Calculated properties

Ti3Mo2Pt in P4/mmm by HISS → theoretical VBM–CBM gap 0.00 eV
LiPbIrH6 in F-43m by r²SCAN → atomic volume 10.8 Å³/atom
GeSi5 in Imm2, at p = 6 GPa by GGA-PBEsol (remark: without LO-TO splitting) → top zone-centre optical mode 533 1/cm
BN in Fmm2, [100], [010] shear strain component = +3% by HISS → theoretical lowest direct band-gap energy E_dir 6.723 eV [measured: BN (hexagonal (h-BN), P63/mmc): smallest direct gap = 6.4 eV (film, 300 K, photocurrent spectroscopy)]
wolframite-type ScTaO4 in P2/c, +2% uniaxial strain along [100] by PET-OMat-S+D3(BJ) (machine-learned potential) → atomic volume 11.8 Å³/atom
InAl3P3As in Pm, on the lattice of GaAl3P3As by GW (G0W0@HSE06) → theoretical VBM–CBM gap 2.37 eV
NbPt2S2Se4 in P3m1 by r2SCAN+rVV10 (remark: doubtful: it includes the strain energy of another functional's geometry) → E_f -0.64 eV/atom
InGa2AsSb2 in P3m1, -3% biaxial strain in the (10-10) plane by HSE → softest optical mode frequency at q = 0 (negative if unstable) 33.33 1/cm
Al6N5P in P31m by GGA-PBEsol → theoretical lowest direct band-gap energy E_dir 3.148 eV
SrAuSb in P-6m2, +1.6% uniaxial deformation along [11-20] by BEEF-vdW → electronic density of states near the Fermi level (within about 0.2 eV) 0.072 states/eV per atom, strain energy 1.875 meV atom⁻¹, uniaxial stress σ (positive in tension) 1.265 GPa
Ti5Ru in Cmmm by r2SCAN+SOC → electronic density of states near the Fermi level (within about 0.2 eV) 1.115 states/eV per atom
CdCN2 in I-42d by PET-OMat-S (machine-learned potential) → E_f 0.02 eV/atom